Simulation summary

GdScO3 in Pnma by HSE06+D3 -> calculated band-gap energy 6.3 eV
barium vanadium oxide (Ba₃V₄O₁₃) in C2/c by r²SCAN0 -> calculated band-gap energy 5.8 eV
B3 beryllium selenide, on the r2SCAN structure by DD-RSH-CAM with spin-orbit coupling -> calculated band-gap energy 3.8 eV [experiment: band gap 4.3 eV (adamantine, 300 K)]
wurtzite CdSe in P63mc, on the r2SCAN+rVV10 structure by B3LYP -> calculated band-gap energy 1.8 eV [experiment: band gap 1.7 eV (hexagonal)]
bismuth oxyselenide in I4/mmm, on the r2SCAN structure by mBJ -> calculated band-gap energy 1.2 eV
strontium hexaboride in Pm3̄m by r²SCANh -> calculated band-gap energy 0.5 eV [experiment: band gap 1.15 eV (cubic hexaboride, single crystal, ARPES)]
barium lanthanum indium selenide (BaLa₂In₂Se₇) in Pbam, on the r2SCAN+rVV10 structure by DD-r²SCANH with spin-orbit coupling -> calculated band-gap energy 1.8 eV
NaGe₃P₃ in Pmc2₁, on the r2SCAN structure by B3LYP -> calculated band-gap energy 2.2 eV [experiment: band gap 2.06 eV (powder, diffuse reflectance)]
Ba2Cu3O4Cl2 in I4/mmm by HSE06 -> calculated band-gap energy 2.1 eV
rocksalt silver chloride in Fm3̄m by r²SCANh -> calculated band-gap energy 2.3 eV [experiment: band gap 3.2 eV (rock-salt, 300 K, indirect)]
barium samarium titanium oxide (BaSm₂Ti₄O₁₂) in Pm by LDA (remark: 4f levels left out) -> calculated band-gap energy 2.3 eV
Th3P4-type hafnium(IV) nitride by GGA-PBE -> calculated band-gap energy 1.0 eV [experiment: band gap 1.8 eV (cubic Th3P4 type, nearly direct; spectroscopy combined with theory, soft X-ray spectroscopy)]